Calculated properties

Crystal, Space group, Functional, Remark, E_f [eV per atom], expt.
Mg2Al3GaO8, R-3m, AM05, doubtful: it includes the strain energy of another functional's geometry, -2.74, -
A15 Cr3Ru, Pm-3n, MACE-MPA-0 (machine-learned potential), -, 0.09, -
HfTi4N5, I4/mmm, DFT (r2SCAN), -, -1.92, -
cesium rubidium lead bromide (CsRbPb₂Br₆), P4/mmm, MACE-MPA-0+D3(BJ) (machine-learned potential), -, -1.52, -
Ta3MoSe6Te2, Pmm2, rev-vdW-DF2, -, -0.62, -
calcium magnesium palladium silicide (CaMgPd₂Si₂), P3̄m1, vdW-DF-C09, doubtful: it includes the strain energy of another functional's geometry, -0.70, -
A15 niobium-three-tin, -, AM05, -, -0.23, "NbSn0.3333 (alloy, Pm-3n): formation enthalpy -21.59 kJ/mol, or -0.1678 eV/atom (298 K, Knudsen effusion mass spectrometry at high temperature)"
Ni-Zn-Sn compound Ni₃Zn₂Sn, P3̄m1, DFT (PBEsol), -, -0.24, -